DFT results

Ba₂MnCrO₆ in P4/mmm, #123
functional: PBE+U
net magnetic moment: 0.50 μB/atom

cubic perovskite YAlO₃ in Pm3̄m, #221
functional: r²SCAN
hole mass (harmonic mean over directions): 0.756 m_e

BaAuInAs2 in P3m1, +3% uniaxial strain along [0001]
functional: optB88-vdW
volume: 29.6 Å³/atom

wurtzite GaSb
functional: MACE-MPA-0 (machine-learned potential)
formation energy: -0.17 eV/atom
measured: GaSb (F-43m): formation enthalpy -41.9 kJ/mol

Ga2AlN3 in P3m1, +1.2% uniaxial strain along [11-20]
functional: LDA
hole mass (harmonic mean over directions): 0.639 m_e
energy relative to the unstrained cell: 1.501 meV/atom
uniaxial stress, positive in tension: 3.673 GPa

BiVAs₂Cl₂ in Pm, #6
functional: PBE+D3(BJ)
volume: 23.7 Å³/atom

FePt in Pm3̄m, #221
functional: PBEsol
remark: not the ground state
volume: 13.7 Å³/atom
measured: FePt (P4/mmm): volume 13.70 Å³/atom (diffraction)

EuZrS₂F₂ in P4mm, #99
functional: PBEsol
formation energy: -2.65 eV/atom

WVS₄, sheet, in-plane strain: +2.4%, biaxial
functional: PBE+SOC
density of states within about 0.2 eV of the Fermi level: 0.468 states/eV per atom

Al2PAs in P-4m2, on the lattice of Ga2PAs
functional: HSE06@PBE
calculated band gap: 1.88 eV

ZrWSn2Se4S4 in C2/m
functional: MS2
remark: doubtful: the average over energy may be far from the value at the Fermi level itself, and can even change the other way
density of states within about 0.4 eV of the Fermi level: 0.425 states/eV per atom

Nb₆CP₅ in P2/m, #10
functional: PBE
remark: doubtful: it includes the strain energy of another functional's geometry
formation energy: -0.64 eV/atom

WReSe₂Te₂ in P3m1, #156
functional: SCAN
density of states within about 0.2 eV of the Fermi level: 0.536 states/eV per atom

cubic LaCoO3 in Pm-3m, at 10 GPa
functional: r²SCAN
volume: 10.5 Å³/atom
measured: LaCoO3 (Pm-3m) at ambient pressure: volume 11.15 Å³/atom (diffraction)

VSnS4 in Cmmm, at 6 GPa
functional: r²SCAN
density of states within about 0.2 eV of the Fermi level: 0.237 states/eV per atom
spin polarisation near the Fermi level: 67.14 %
largest spin moment on one atom: 1.253 μB

ordered Hf₀.₂₅Zr₀.₅Ti₀.₂₅Se₂ in I4̄2m, #121
functional: PBEsol
formation energy: -1.03 eV/atom

CaMgTi₂O₆ in I4̄2m, #121
functional: PBEsol
density: 4.000 g/cm³
mean distance to the nearest neighbour: 2.010 Å
lattice constant a: 5.272 Å
lattice constant c: 7.650 Å
mean distance from the Mg site to its 12 nearest neighbours: 2.669 Å

FeMn₂CSn in P4/mmm, #123, at p = 8 GPa
functional: PBE
net magnetic moment: 0.50 μB/atom

K₂AuAs in Cmcm, #63
functional: PBEsol
lattice constant a: 9.914 Å
lattice constant b: 7.546 Å
lattice constant c: 6.160 Å
density: 5.046 g/cm³
mean distance to the nearest neighbour: 2.919 Å
shortest distance from Au to its first shell of neighbours: 2.494 Å

ordered GeS₀.₂₅Se₀.₅Te₀.₂₅ in Pm, #6, (001) biaxial strain, ε = +0.75%
functional: rVV10
energy relative to the unstrained cell: 0.698 meV/atom
mean in-plane stress, positive in tension: 0.570 GPa

Pb₂FeTaO₆ in P4/mmm, #123, (100) biaxial strain, ε = +1%
functional: PBE
lattice constant c: 8.330 Å
density: 9.333 g/cm³
mean distance to the nearest neighbour: 2.133 Å
shortest distance from O to its first shell of neighbours: 1.981 Å
longest distance from O to its first shell of neighbours: 2.158 Å
strain normal to the (100) plane: -0.617 %

ordered SnSe₀.₇₅S₁.₂₅ in Cm, #8, (001) biaxial strain, ε = +1.5%
functional: PBE+D3(BJ)
hole mass (harmonic mean over directions): 0.535 m_e
energy relative to the unstrained cell: 4.120 meV/atom
mean in-plane stress, positive in tension: 1.842 GPa

ordered Cd₀.₂₅Zn₀.₇₅Te in P3m1, #156
functional: r2SCAN+D3(BJ)
calculated band gap: 1.30 eV

HgMg₂S₃ in P6₃mc, #186
functional: RPBE
formation energy: -1.13 eV/atom

W₂CrN₃ in P6̄m2, #187, lattice fixed to that of W₂MoN₃
functional: PBE
mean distance to the nearest neighbour: 2.166 Å
mean distance from the Cr site to its 6 nearest neighbours: 2.257 Å

ordered InP₀.₅As₀.₅ in Pmn2₁, #31
functional: r2SCAN+D3(BJ)-ATM
volume: 26.8 Å³/atom

Sn3Si7 in R3m, -1.6% biaxial strain in the (0001) plane
functional: HSEsol
calculated band gap: 0.48 eV

ZrSnSe₄ in C2/m, #12
functional: r2SCAN+D3(BJ)
volume: 26.1 Å³/atom

ThCo₂Ge₂ in P4/nmm, #129, ferromagnetic (100) planes stacked antiferromagnetically
functional: PBEsol
remark: doubtful
largest spin moment on one atom: 0.000 μB

CdNaO₂ in P4/mmm, #123
functional: PBEsol
density of states within about 0.2 eV of the Fermi level: 1.007 states/eV per atom
mean Fermi velocity: 1.916 10⁵ m/s
shear modulus (Hill average): 42.66 GPa
Young's modulus (Hill average): 112.3 GPa
elastic constant C11: 148.9 GPa
elastic constant C12: 104.0 GPa

WMoTe4 in P-6m2, +3% biaxial strain in the (0001) plane
functional: rev-vdW-DF2
volume: 26.6 Å³/atom

ZrRuSi in P-62m, -2% biaxial strain in the (0001) plane
functional: PBE
lattice constant a: 6.568 Å
lattice constant c: 3.790 Å
density: 7.755 g/cm³
mean distance to the nearest neighbour: 2.577 Å
shortest distance from Ru to its first shell of neighbours: 2.483 Å
longest distance from Ru to its first shell of neighbours: 3.058 Å
measured: unstrained ZrRuSi (P-62m): a = 6.684, c = 3.672 Å